First-principles data

SevenNet-l3i5 (machine-learned potential) run on Na6ZnAl2 (C2/m) finished: formation energy = 0.08 eV/atom
RPBE run on BaAgBi (P63/mmc) finished: volume = 35.7 Å³/atom [experiment: volume = 32.39 Å³/atom (diffraction)]
GGA-PBEsol run on ScTaRuFe (P4mm) finished: formation energy = -0.41 eV/atom
GGA-PBE run on ordered Hf0.25Zr0.25Ti0.5Ge (Pmm2), 2/2 SL finished: mean distance from Zr to its 12 nearest neighbours = 3.010 Å
B3LYP run on ordered SnSe0.5Te0.5 (R-3m) (remark: doubtful: the step to a band edge, which was taken from another method's bands, may not hold here) finished: calculated band gap = 0.00 eV
rVV10 run on LuTlPI, sheet, 2L, θ = 180°, Tl atop I (remark: doubtful) finished: electron affinity = 3.94 eV
GGA-PBE run on EuIn2Ge2 (P4mm) finished: magnetic moment = 1.38 μB/atom
LDA run on Bi2Se2Te, sheet, 2L, θ = 180°, Se atop Te finished: calculated smallest direct gap = 0.727 eV
PBE+D3(BJ) run on NbSeTe, sheet, bilayer, 0° twist, Se at the hollow site finished: calculated band gap = 0.00 eV
PET-OMat-S (machine-learned potential) run on HfTiCN (P3m1) finished: formation energy = -1.19 eV/atom
PBE+D3(BJ) run on MoSTe, sheet, parallel bilayer, Te-on-S stacking (remark: doubtful) finished: work function = 5.92 eV
r²SCAN run on cubic antiperovskite Li3OCl finished: formation energy = -2.03 eV/atom
GGA-PBE run on AlGaNP (Pm), 1/1 SL finished: mean distance from Al to its nearest neighbour = 1.967 Å, mean distance from Ga to its nearest neighbour = 2.069 Å
GGA-PBEsol run on ordered Mg0.5Hg0.5Te (P3m1) finished: density = 5.848 g/cm³, mean distance to the nearest neighbour = 2.801 Å, lattice constant a = 4.593 Å, lattice constant c = 7.462 Å, mean distance from Mg to its 4 nearest neighbours = 2.792 Å
GGA-PBEsol run on ordered Mg0.5Zn0.5Sn0.5Si0.5O3 (R3), 2/2 SL finished: volume = 9.9 Å³/atom
SCAN run on PdAuBi8 (C222) finished: density of states within about 0.4 eV of the Fermi level = 0.525 states/eV per atom
r²SCAN run on GaSe, sheet, 2L, θ = 180°, Se-over-hollow registry finished: ionization potential = 5.71 eV
rev-vdW-DF2 run on SnBiSbTe4, sheet, two layers, parallel, Te over a deeper Te finished: lattice constant a = 4.387 Å, mean distance to the nearest neighbour = 3.096 Å, height between the outermost atoms = 25.18 Å, spacing of the two layers' centres = 13.98 Å
SevenNet-l3i5 (machine-learned potential) run on RbAu3PI (P3m1) finished: volume = 34.7 Å³/atom
GGA-PBEsol run on paraelectric LiTaO3 finished: density = 7.389 g/cm³, mean distance to the nearest neighbour = 1.968 Å, lattice constant a = 5.184 Å, lattice constant c = 13.67 Å, mean distance from Li to its 3 nearest neighbours = 1.965 Å [experiment: a = 5.22, c = 13.763 Å (trigonal); LiTaO3 (trigonal, R3c): density = 7.45 g/cm³ (single crystal, 298 K)]
GGA-PBEsol run on BaCaNb2O6 (Amm2) finished: formation energy = -2.94 eV/atom
PET-MAD-S 1.6+D3(BJ) (machine-learned potential) run on B1 AgCl finished: volume = 20.9 Å³/atom [experiment: volume = 21.33 Å³/atom (diffraction)]
PET-OMat-S (machine-learned potential) run on ordered Mn3In0.5Ga0.5C (Fm-3m), 1/1 SL finished: bulk modulus = 129 GPa
GGA-PBE run on ordered HgTe0.25S0.25Se0.5 (P3m1), 2/2 SL (remark: doubtful: it includes the strain energy of another functional's geometry) finished: formation energy = -0.14 eV/atom